Computed values

* monoclinic BiCr₃Se₆ (C2/m, #12): r2SCAN+rVV10 largest atomic moment 2.95 μB, magnetisation 0.44 T, lead of parallel spins over the best other order 10.3 meV per magnetic atom
* cubic LaRhBi (F4̄3m, #216): r²SCAN (remark: the magnetic order is undecided) largest atomic moment 0.15 μB, magnetisation 0.05 T, size of the spin polarisation at Fermi level 25 %, lead of parallel spins over the best other order 0.8 meV per magnetic atom
* Ce3MgAlS7 (P63): r²SCAN (remark: the magnetic order is undecided) largest atomic moment 0.99 μB, magnetisation 0.13 T, lead of parallel spins over the best other order -7 meV per magnetic atom
* monoclinic Cr₂SnS₄ (P2/m, #10): r2SCAN+rVV10 largest atomic moment 2.86 μB, magnetisation 0.50 T, size of the spin polarisation at Fermi level 74 %, lead of parallel spins over the best other order 9 meV per magnetic atom
* tetragonal AgCu₅S₄ (P4̄, #81): r²SCAN (remark: the magnetic order is undecided) largest atomic moment 0.14 μB, magnetisation 0.08 T, size of the spin polarisation at Fermi level 33 %, lead of parallel spins over the best other order 1.2 meV per magnetic atom
* MnFeCoGe (F-43m): r²SCAN largest atomic moment 2.97 μB, magnetisation 1.03 T, size of the spin polarisation at Fermi level 81 %, lead of parallel spins over the best other order 16 meV per magnetic atom [experiment: saturation moment per atom 1.052 μB (5 K, SQUID magnetometry)]
* monoclinic Mg₂MnCrTe₄ (C2, #5): r2SCAN+rVV10 (remark: the magnetic order is undecided) largest atomic moment 4.36 μB, magnetisation 0.05 T
* trigonal niobium(IV) sulfide (P3̄m1, #164): r²SCAN largest atomic moment 0.42 μB, magnetisation 0.00 T, size of the spin polarisation at Fermi level 0.0 %, lead of parallel spins over the best other order -7 meV per magnetic atom
* orthorhombic LiMn₂CuAs₂ (Ibam, #72): r²SCAN largest atomic moment 3.95 μB, magnetisation 0.00 T, lead of parallel spins over the best other order -417 meV per magnetic atom
* rhombohedral Li₄Ni₃FeO₈ (R3̄m, #166): r2SCAN+U largest atomic moment 3.97 μB, magnetisation 0.17 T, size of the spin polarisation at Fermi level 100 %, lead of parallel spins over the best other order -35 meV per magnetic atom
* perovskite samarium orthochromite: r²SCAN (remark: 4f moments left out) largest atomic moment 2.34 μB, magnetisation 0.00 T, lead of parallel spins over the best other order -48 meV per magnetic atom
* Ba2PtIrN2 (C2/m): r²SCAN (remark: the magnetic order is undecided) largest atomic moment 0.12 μB, magnetisation 0.02 T, size of the spin polarisation at Fermi level 4 %, lead of parallel spins over the best other order 0.0 meV per magnetic atom
* BaGa (Cmcm): r²SCAN (remark: the magnetic order is undecided) largest atomic moment 0.10 μB, magnetisation 0.09 T, size of the spin polarisation at Fermi level 5 %, lead of parallel spins over the best other order 3.7 meV per magnetic atom
* cubic yttrium hypocarbide (Fd3̄m, #227): r2SCAN+rVV10 largest atomic moment 0.04 μB, magnetisation 0.08 T, size of the spin polarisation at Fermi level 12 %
* antiperovskite Ni₃CuN: r²SCAN largest atomic moment 0.31 μB, magnetisation 0.23 T, size of the spin polarisation at Fermi level 43 %, lead of parallel spins over the best other order 9 meV per magnetic atom
* monoclinic Nb₂WHTe₆ (Cm, #8): r²SCAN largest atomic moment 0.26 μB, magnetisation 0.00 T, lead of parallel spins over the best other order -1 meV per magnetic atom
* rhombohedral barium iron tantalate (R3̄m, #166): r²SCAN largest atomic moment 3.77 μB, magnetisation 0.00 T, lead of parallel spins over the best other order -260 meV per magnetic atom
* orthorhombic ThVB₄ (Cmmm, #65): r²SCAN largest atomic moment 0.99 μB, magnetisation 0.00 T, size of the spin polarisation at Fermi level 0.0 %, lead of parallel spins over the best other order -58 meV per magnetic atom
* Ba8PbP4 (I-4): r²SCAN largest atomic moment 0.34 μB, magnetisation 0.05 T, size of the spin polarisation at Fermi level 100 %
* rhombohedral Ca₄MnO₆ (R3̄c, #167): r²SCAN largest atomic moment 2.49 μB, magnetisation 0.00 T, lead of parallel spins over the best other order -4 meV per magnetic atom
* orthorhombic Zr₃Co₃Sb₄ (Fdd2, #43): r²SCAN largest atomic moment 0.53 μB, magnetisation 0.07 T, size of the spin polarisation at Fermi level 3 %
* tetragonal CsAmCl₃ (P4/mbm, #127): r2SCAN+rVV10 largest atomic moment 6.50 μB, magnetisation 0.48 T, lead of parallel spins over the best other order 5 meV per magnetic atom
* cubic NaBa₂MnH₆ (Fm3̄m, #225): r²SCAN (remark: the magnetic order is undecided) largest atomic moment 3.33 μB, magnetisation 0.33 T, size of the spin polarisation at Fermi level 100 %, lead of parallel spins over the best other order 2 meV per magnetic atom
* hexagonal ordered LaMg₁.₅Zn₀.₅ (P6₃/mmc, #194): r²SCAN (remark: the magnetic order is undecided) largest atomic moment 0.10 μB, magnetisation 0.04 T, size of the spin polarisation at Fermi level 7 %, lead of parallel spins over the best other order 2.6 meV per magnetic atom
* Y2CH (I41/amd): r²SCAN largest atomic moment 0.11 μB, magnetisation 0.15 T, size of the spin polarisation at Fermi level 25 %
* hexagonal Cr₂Be₃B (P6₃/mmc, #194): r²SCAN largest atomic moment 1.21 μB, magnetisation 0.00 T, size of the spin polarisation at Fermi level 0.0 %, lead of parallel spins over the best other order -12 meV per magnetic atom
* hexagonal NaCuP (P6₃/mmc, #194): r2SCAN+rVV10 (remark: the magnetic order is undecided) largest atomic moment 0.08 μB, magnetisation 0.05 T, size of the spin polarisation at Fermi level 2 %, lead of parallel spins over the best other order 1 meV per magnetic atom
* orthorhombic TlFeVS₄ (I222, #23): GGA-PBEsol largest atomic moment 1.61 μB, magnetisation 0.00 T, lead of parallel spins over the best other order -15 meV per magnetic atom
* MnSbO4 (Cmmm): r2SCAN+rVV10 largest atomic moment 3.27 μB, magnetisation 0.00 T, lead of parallel spins over the best other order -66 meV per magnetic atom
* trigonal CoAs₂O₆ (P3̄1m, #162): r2SCAN+U largest atomic moment 2.67 μB, magnetisation 0.00 T, lead of parallel spins over the best other order -7 meV per magnetic atom [experiment: ordered moment 2.66 μB (for Co, low-temperature neutron powder diffraction)]
* trigonal CaY₅P₄ (P3̄m1, #164): r²SCAN (remark: the magnetic order is undecided) largest atomic moment 0.06 μB, magnetisation 0.00 T, size of the spin polarisation at Fermi level 0.0 %, lead of parallel spins over the best other order 1 meV per magnetic atom
* orthorhombic Y₂FeN₃ (Immm, #71): r²SCAN largest atomic moment 2.22 μB, magnetisation 0.00 T, lead of parallel spins over the best other order -192 meV per magnetic atom